First-principles data

Within r2SCAN meta-GGA, orthorhombic CdSbSnBr [Pmmn, orthorhombic] (under uniaxial strain of -0.75% in the [010] direction) is found to have a density of states within about 0.2 eV of the Fermi level of 0.243 states/eV per atom.

Within DFT (PBE), monoclinic Ga3AlO6 [Cm, monoclinic] (under +4.5% shear between [100] and [010]) is found to have an electron effective mass of 0.26 m_e.

hexagonal Pd6Ge2Si [P-6, hexagonal] (under +0.75% shear between [0001] and [11-20]) was studied in DFT (PBEsol), where its density of states within about 0.2 eV of the Fermi level equals 0.222 states/eV per atom.

Within SevenNet-0 (machine-learned potential), cubic double perovskite BYNO (+1.5% (110) biaxial strain) is found to have an energy relative to the unstrained cell of 5.039 meV/atom and a mean in-plane stress, positive in tension of 3.336 GPa.

Within DFT (PBE), tetragonal KMnP [P4/nmm, tetragonal] (-1.5% (001) biaxial strain) (remark: not the ground state) is found to have a density of states within about 0.2 eV of the Fermi level of 0.703 states/eV per atom, a spin polarisation near the Fermi level of -39.81 %, a largest spin moment on one atom of 1.736 μB, an energy relative to the unstrained cell of 3.231 meV/atom and a mean in-plane stress, positive in tension of -1.268 GPa. Experiment gives unstrained KMnP (P4/nmm) an ordered moment of 3.96 μB (powder, for Mn, 12 K, neutron diffraction).

Within DFT-LDA, HMnO2 [P21/c] (-1.5% uniaxial strain along [100]) is found to have a longest distance from O to its first shell of neighbours of 1.233 Å and a mean transverse strain of 0.459 %.

orthorhombic MnNiB3O7 [Cmme, orthorhombic] was studied in PBE+U, where its largest spin moment on one atom equals 4.690 μB.

L10 PdPt was studied in DFT (PBEsol), where its bulk modulus equals 249 GPa.

Within SevenNet-l3i5+D3(BJ) (machine-learned potential), stannite silver zinc tin sulfide is found to have a lowest optical phonon at the zone centre (negative if imaginary) of 45.02 cm⁻¹.

trigonal In2SeS [P3m1, trigonal] was studied in PET-OMat-S+D3(BJ) (machine-learned potential), where its volume equals 27.7 Å³/atom.

Within DFT-LDA, monoclinic Ni3Sn2Sb2 [C2/m, monoclinic] (under uniaxial strain of +3% in the [001] direction) is found to have a volume of 17.5 Å³/atom.

Within GFN1-xTB (tight binding), tetragonal copper(I) tetraiodomercurate(II) (+2.4% (100) biaxial strain, out-of-plane dimension fixed) is found to have an electron effective mass of 0.28 m_e.

orthorhombic EuZnSi [Immm, orthorhombic] was studied in DFT (PBEsol), where its longest distance from Eu to its first shell of neighbours equals 3.171 Å.

Within optB88-vdW, Ge2BiSbS5 [R3m] is found to have a volume of 24.6 Å³/atom.

BiAlPAs [Pmm2] was studied in DFT (PBE), where its density equals 5.054 g/cm³, its mean distance to the nearest neighbour equals 2.527 Å, its lattice constant a equals 4.094 Å, its lattice constant b equals 4.315 Å, its lattice constant c equals 6.358 Å and its mean distance from the Bi site to its 4 nearest neighbours equals 2.839 Å.

Within DFT (PBEsol), hexagonal Mn2AlAs3 [P-6m2, hexagonal] (pressurized to 9 GPa) is found to have a volume of 14.4 Å³/atom.